First-principles data

PET-OMat-S (machine-learned potential) gives TaTi₂N₃ (space group R32) a volume of 10.2 Å³ per atom.

HSE06@PBE predicts that antifluorite K₂Se (biaxially strained by -1.5% in the (001) plane) has a calculated band gap of 3.04 eV.

PET-OMat-S (machine-learned potential) gives Sr2Zr2Bi3Cl3 (space group Amm2) a formation energy of -1.07 eV per atom.

SCAN predicts that TaNbSe₅ (space group I4mm) has a density of states within about 0.2 eV of the Fermi level of 0.482 states/eV per atom.

DFT-LDA predicts that GaAlN2 (space group R-3m) has an elastic constant C33 of 617.4 GPa, an elastic constant C44 of 157.5 GPa, a Poisson's ratio (Hill average) of 0.203, a longitudinal speed of sound in a polycrystal of 9.235 km/s, a transverse speed of sound in a polycrystal of 5.635 km/s and an elastic Debye temperature of 901.9 K.

SevenNet-l3i5 (machine-learned potential) gives Ti₃TaSi₈ (space group Cm) (+2.4% strain applied along the [010] axis) an energy relative to the unstrained cell of 3.894 meV/atom and a uniaxial stress, positive in tension of 3.611 GPa.

MACE-MPA-0 (machine-learned potential) gives alpha-Pt₂Si (biaxially strained by +2.4% in the (110) plane) (remark: doubtful; without LO-TO splitting) a highest zone-center phonon frequency of 294 cm⁻¹.

DFT (PBEsol) predicts that La₂Zr₂O₇ (space group Fd-3m) (-0.5% strain applied along the [111] axis) has a volume of 14.0 Å³ per atom. Measurements on unstrained La2Zr2O7 (Fd-3m) find a volume of 14.35 Å³/atom (diffraction).

rev-vdW-DF2 gives HfPtS4 (space group P2/m) (+1.5% biaxial strain in the (100) plane, other dimensions held) (remark: doubtful) a hole mass (harmonic mean over directions) of 0.760 m_e.

DFT (PBEsol) gives LaPd₂Ge₂ (space group I4/mmm) (-4.5% [001] uniaxial strain, lateral dimensions fixed) a calculated band gap of 0.00 eV. Measurements on unstrained LaPd2Ge2 (I4/mmm) find a band gap of 0 eV (a metal, no gap).

DFT (PBE) predicts that FeAlNAs (space group P3m1) (remark: not the ground state) has a volume of 15.8 Å³ per atom.

DFT (PBE) gives Mn₂Ni₄InSb (space group R-3m) (biaxially strained by -0.5% in the (0001) plane) a density of states within about 0.2 eV of the Fermi level of 0.642 states/eV per atom, a spin polarisation near the Fermi level of -28.19 %, a largest spin moment on one atom of 3.594 μB, an energy relative to the unstrained cell of 0.606 meV/atom and a mean in-plane stress, positive in tension of -1.337 GPa.

DFT (PBEsol) predicts that TiTaSi₂ (space group Pmm2) has a volume of 14.9 Å³ per atom.

DFT (PBEsol) gives MgNiCr4O8 (space group F-43m) (+3.6% biaxial strain in the (111) plane) (remark: doubtful) a density of states within about 0.4 eV of the Fermi level of 0.571 states/eV per atom and a spin polarisation near the Fermi level of 13.00 %.

MACE-MPA-0+D3(BJ) (machine-learned potential) gives MgScGaO₄ (space group R3m) a lowest optical phonon at the zone centre (negative if imaginary) of 115.2 cm⁻¹.

DFT (PBE) predicts that S (space group P3₁21) (remark: doubtful: it relaxed to a cell whose proportions differ from the given one's by over 8%) has a shear modulus (Hill average) of 6.23 GPa, a Young's modulus (Hill average) of 15.61 GPa, an elastic constant C11 of 6.87 GPa, an elastic constant C12 of 2.78 GPa and an elastic constant C13 of 5.02 GPa. Experiment gives S (Fddd) a Young's modulus of 19.5 GPa. Experiment gives S (orthorhombic, Fddd) a shear modulus of 5.3 GPa (single crystal, 298 K, isotropic aggregate value).

hybrid DFT (HSE06) gives BaGeF₆ (space group R-3m) (biaxially strained by +1.6% in the (0001) plane) a calculated smallest direct gap of 7.895 eV.

DFT (PBEsol) predicts that Sr₃ZrHf₂O₉ (space group P4/mmm) (+3% biaxial strain in (001), no Poisson relaxation) has a mean in-plane stress, positive in tension of 10.82 GPa.

DFT (r2SCAN) predicts that Pb₂Ni₃F₁₀ (space group C2/m) has a net magnetic moment of 0.00 μB per atom.

MACE-MPA-0 (machine-learned potential) predicts that Ag2TaNbO6 (space group C2) has a lowest optical phonon at the zone centre (negative if imaginary) of -34.58 cm⁻¹.

DFT (PBE) gives cubic perovskite CsCaCl₃ (space group Pm-3m) a shear modulus (Hill average) of 13.46 GPa, a Young's modulus (Hill average) of 34.06 GPa, an elastic constant C11 of 51.27 GPa, an elastic constant C12 of 10.62 GPa and an elastic constant C44 of 10.16 GPa.

rigid-ion Morse (force field) gives MgZn₅O₆ (space group Cm) a lowest optical phonon at the zone centre (negative if imaginary) of 80.81 cm⁻¹.

DFT (PBEsol) predicts that ordered W₀.₂₅Mo₀.₇₅Si₂ (space group C2/m) has a volume of 13.3 Å³ per atom.

MACE-MPA-0 (machine-learned potential) gives TiHfCN (space group P4/mmm) (+2.25% biaxial strain in the (001) plane) (remark: without LO-TO splitting) a highest zone-center phonon frequency of 564 cm⁻¹.

DFT (r2SCAN) predicts that AgSe (space group Fm-3m) has a calculated band gap of 0.00 eV.

DFT (PBE) predicts that ordered Mg₀.₅Cd₀.₂₅Zn₀.₂₅S (space group I-42m) (biaxially strained by +1.2% in the (001) plane) has a strain normal to the (001) plane of -1.676 %.

DFT (PBEsol) predicts that Ti₃CuAl₂ (space group P2/m) (shear strain of +4.5% between the [001] and [010] directions) has a density of states within about 0.4 eV of the Fermi level of 0.957 states/eV per atom, an energy relative to the unstrained cell of 6.208 meV/atom and a shear stress of 2.918 GPa.

DFT (PBEsol) gives CdTiO₃ (space group R3c) a volume of 11.2 Å³ per atom. Experiment gives CdTiO3 (Pna21) a volume of 11.03 Å³/atom (diffraction).

DFT (PBE) gives zinc blende InSb (space group F-43m) a Vickers hardness (empirical estimate) of 2.869 GPa, a longitudinal speed of sound in a polycrystal of 3.396 km/s, a transverse speed of sound in a polycrystal of 1.879 km/s and an elastic Debye temperature of 187.9 K. Measurements on it find a Knoop hardness of 220 kgf/mm² (25 g load, orientation-dependent), a longitudinal speed of sound of 3.7 km/s, a transverse speed of sound of 1.91 km/s (293 K) and a Debye temperature of 200 K (zincblende, 0 K).

DFT (PBE) gives ordered Ca₀.₅Ba₀.₅TiO₃ (space group P4/mmm) a volume of 12.4 Å³ per atom.

DFT (r2SCAN) predicts that MnMoC₂ (space group P6₃/mmc) (under 3 GPa) has a density of states within about 0.4 eV of the Fermi level of 0.470 states/eV per atom.

DFT (r2SCAN) gives trigonal Te a calculated smallest direct gap of 0.514 eV. As measured, Te (P3221) has a band gap of 0.33 eV.